DFT results

zinc-blende GaN [F-43m], at 4 GPa by PBE+D3(BJ) => V/N 11.7 Å^3/atom; vs experiment: GaN (P63mc) at ambient pressure: volume 11.52 Å³/atom (diffraction)
intermetallic NaZn2Ga2 [I4/mmm] by PET-OMat-S (machine-learned potential) => V/N 19.5 Å^3/atom